DFT results

According to MACE-MPA-0 (machine-learned potential), the lead zirconium niobium oxide Pb2ZrNbO6 (P4mm, #99) has a bulk modulus of 107 GPa. At the DFT-PBEsol level, the magnesium cadmium zinc telluride Mg3CdZn2Te6 (P3m1, #156) shows an electron effective mass of 0.11 electron masses. According to PET-MAD-S 1.6 (machine-learned potential), B2Al3P2As3 (Imm2, #44) has a volume of 18.1 Å³ per atom. According to PET-MAD-S 1.6 (machine-learned potential), the titanium iridium silicide TiIrSi2 (P21/m, #11) (-1% (001) biaxial strain) has a volume of 14.0 Å³ per atom. At the PET-OMat-S (machine-learned potential) level, L12 Pt3Fe (remark: not the ground state) shows a volume of 14.9 Å³ per atom. In the lab, Pt3Fe (Pm-3m) shows a volume of 14.42 Å³/atom (diffraction). At the DFT-PBEsol level, Gd2SiMoO8 (I-4, #82) shows a formation energy of -3.00 eV per atom. According to SevenNet-0 (machine-learned potential), the nickel gallium selenide NiGa2Se4 (I-42m, #121) (-0.5% (001) biaxial strain) has a volume of 23.8 Å³ per atom. According to LDA (VWN), intermetallic Zr2PtCu (P4/mmm, #123) (remark: doubtful) has a mean Fermi velocity of 3.106 10⁵ m/s. According to PBE+D3(BJ), ordered AlTe0.25Se0.375S0.375 (P3m1, #156) has a calculated smallest direct gap of 1.185 eV. At the PET-MAD-S 1.6 (machine-learned potential) level, LuPb2AsO6 (P4/mmm, #123) (at a pressure of 15 GPa) shows a volume of 12.2 Å³ per atom. At the DFT-PBEsol level, the lithium tantalum oxide Li5TaO5 (C2/m, #12) shows a volume of 9.6 Å³ per atom. At the DFT-PBEsol level, rock-salt HgTe (Fm-3m) (started as P3121) (remark: doubtful: the cell's symmetry or starting geometry may have kept it from a lower structure) shows a bulk modulus of 60 GPa. Experimentally, HgTe (zincblende, F-43m) has a bulk modulus of 43 GPa. According to DFT (LDA), BaBiO2Cl (Cmcm, #63) (+2% equibiaxial strain in (001), other strain components zero) has a mean distance to the nearest neighbour of 2.484 Å, a shortest distance from O to its first shell of neighbours of 2.183 Å and a longest distance from O to its first shell of neighbours of 2.183 Å. At the DFT-PBEsol level, TbNi2B2C (I4/mmm, #139) shows a density of states within about 0.2 eV of the Fermi level of 1.399 states/eV per atom, a spin polarisation near the Fermi level of -71.39 % and a largest spin moment on one atom of 5.786 μB. According to vdW-DF-cx, Al2BN3 (P3m1, #156) has a hole mass (harmonic mean over directions) of 0.803 m_e. At the DFT-PBE level, c-BAs (remark: without LO-TO splitting) shows a highest zone-center phonon of 680 cm⁻¹. Measurements on BAs (F-43m) find a highest zone-centre phonon of 698 cm⁻¹ (zinc blende, single crystal, 294 K, Raman spectroscopy). According to optB88-vdW, GePb3 (P2/m) has a formation energy of 0.10 eV per atom. According to SevenNet-0 (machine-learned potential), intermetallic FeCo9 (P-6m2, #187) (uniaxial [1-100] strain of +4.5%, laterally clamped) has an energy relative to the unstrained cell of 12.90 meV/atom and a uniaxial stress, positive in tension of 8.389 GPa. According to DFT-PBEsol, Pb2SnS3 (P-3m1) has a lattice constant a of 4.131 Å, a lattice constant c of 10.14 Å, a density of 6.974 g/cm³ and a mean distance to the nearest neighbour of 2.911 Å. According to DFT-PBEsol, intermetallic HfNiPb5 (P4/mmm, #123) has a formation energy of 0.22 eV per atom. According to DFT-r2SCAN, Ge3Si (R3m) (+2.4% biaxial strain in the (11-20) plane) (remark: without LO-TO splitting) has a highest zone-center phonon of 392 cm⁻¹. According to PET-OMAD-S (machine-learned potential), ordered Ba0.5Sr0.5HfO3 (P4/mmm, #123) (-0.5% (001) biaxial strain) has a volume of 13.9 Å³ per atom. At the DFT-PBEsol level, Sc4InBN6 (Cm, #8) shows a volume of 11.3 Å³ per atom. At the PW91 level, ordered Mg0.5Cd0.5PbO2 (Pm, #6) (remark: doubtful) shows a hole mass (harmonic mean over directions) of 2.786 m_e.